Relaxed structures from a DFT study of P on Al's site in MgAl2O4 (Fd-3m)

They can include metastable forms and reference structures, such as a clean host or a free molecule. Learned potentials proposed many of the starting structures, and made any amorphous part.

A periodic cell (Al23Mg12O48P, charge +1, atomic moments summing to 0.8 μB), relaxed in r2SCAN with forces of up to 0.14 eV/Å left:
84
Lattice="-8.0847 -4.0424 4.0424 -4.0424 4.0424 8.0847 -4.0424 8.0847 -4.0424" pbc="T T T"
Al -6.059 8.073 -2.022
Al -2.044 4.044 -1.944
Al -4.037 6.049 -1.917
O -5.937 6.16 -1.896
O -10.006 3.933 -0.112
O -5.951 7.979 -0.109
Al -2.017 2.017 0.012
Al -8.069 4.044 -0.013
Al -6.062 6.067 0.019
O -4.152 6.211 -0.046
O -3.923 1.898 0.121
O -6.177 4.157 0.112
O -7.98 5.973 0.133
Mg -7.064 1.007 1.012
Mg -11.118 5.065 1.012
Mg -7.031 9.14 0.974
O -3.923 0.095 1.914
O -10.216 1.921 1.855
O -2.123 1.894 1.919
O -7.981 4.105 1.886
O -6.191 5.946 1.921
Al -4.038 2.008 2.023
Al -6.058 4.022 2.019
Al -8.088 5.966 2.021
O -8.223 -0.097 2.11
O -5.949 2.119 2.133
O -12.223 3.906 2.116
O -4.155 3.924 2.134
O -9.973 6.209 2.103
O -8.12 8.05 2.26
Mg -5.056 -1.015 3.022
Mg -9.101 3.02 3.034
Mg -5.038 7.055 3.003
O -8.189 -1.909 3.923
O -4.155 2.126 3.936
O -5.957 3.926 3.932
O -8.206 6.071 3.869
O -10.005 7.995 3.883
P -8.025 8.187 3.907
O -9.97 -0.109 3.975
Al -8.09 0 4.038
Al -6.065 2.023 4.037
Al -4.048 4.043 4.039
Al -10.093 6.052 4.035
O -7.973 1.905 4.146
Al -12.125 4.056 4.052
O -10.222 4.151 4.142
O -12.009 5.967 4.136
O -6.281 8.193 4.08
O -8.009 9.874 4.077
O -6.159 0.104 4.163
Mg -11.119 1.001 5.067
Mg -7.072 5.045 5.056
Mg -11.114 9.107 5.058
O -7.997 0.11 5.949
O -6.178 1.898 5.949
O -10.199 5.973 5.937
Al -6.143 0.003 6.047
O -12.02 4.178 5.962
O -3.938 4.154 5.955
Al -12.108 6.078 6.048
Al -8.101 2.028 6.059
Al -10.103 4.05 6.062
O -10.004 2.14 6.173
O -8.193 3.93 6.173
O -14.031 6.185 6.179
O -5.97 6.185 6.173
O -12.236 7.986 6.176
O -7.917 8.265 6.18
Mg -5.087 3.051 7.039
Mg -9.111 -1.003 7.072
Mg -9.092 7.064 7.098
O -8.196 2.128 7.972
O -9.995 3.938 7.97
O -12.227 6.165 7.962
Al -10.11 2.028 8.081
Al -8.085 4.038 8.088
Al -14.09 6.108 8.076
O -10.225 0.113 8.196
O -12.029 1.915 8.194
O -6.163 4.143 8.198
O -10.227 1.918 9.991
Al -10.11 0.017 10.096
Al -12.139 2.027 10.101
